First-principles data

## Pd₄Ru₂Sc₃Zr₃ (I4/mmm), under biaxial strain of -0.8% in the (110) plane
r²SCAN results
volume: 18 Å³/atom

## AgCF₃O₃S (R3̄)
optPBE-vdW results
volume: 14 Å³/atom
measured: volume = 14.78 Å³/atom (100 K, diffraction)

## B2 InLa
BEEF-vdW results
volume: 32 Å³/atom

## TiMoC (R-3m)
HSE06 results
volume: 12 Å³/atom

## Ag₂InSb₂Sn (R3m), uniaxially strained by -2.25% along [0001]
PET-OMat-S (machine-learned potential) results
volume: 26 Å³/atom

## HfTiNbN3 (I4mm), at 1.5 GPa
r²SCAN results
volume: 11 Å³/atom

## GeMg₃O (Pm3̄m)
HSE06 results
volume: 15 Å³/atom

## BiO₈V₂Y (I4̄m2)
LDA results
volume: 13 Å³/atom

## Cu₂LuNi₃ (P6/mmm)
MACE-MPA-0 (machine-learned potential) results
volume: 14 Å³/atom

## ClNaSSr (R3m)
r²SCAN results
volume: 26 Å³/atom

## alpha′-Ag₃In (Pm3̄m), uniaxially strained by +1% along [111]
BEEF-vdW results
remark: doubtful: the k-mesh, or the interpolation on it, may be too coarse
volume: 20 Å³/atom
measured: unstrained Ag3In (Pm-3m): volume = 17.79 Å³/atom (diffraction)

## HfRhPtSi (I-4m2)
HSE06 results
volume: 15 Å³/atom

## KAlSiO4 (I-4)
r²SCAN results
volume: 15 Å³/atom
measured: KAlSiO4 (P63): volume = 14.35 Å³/atom (diffraction)

## TaTiSi (I4/mmm)
OFR2 results
volume: 15 Å³/atom

## Ti2Sn3C5 (R3m)
r²SCAN results
volume: 15 Å³/atom

## Pd2InGa (P4/mmm)
N12 results
volume: 16 Å³/atom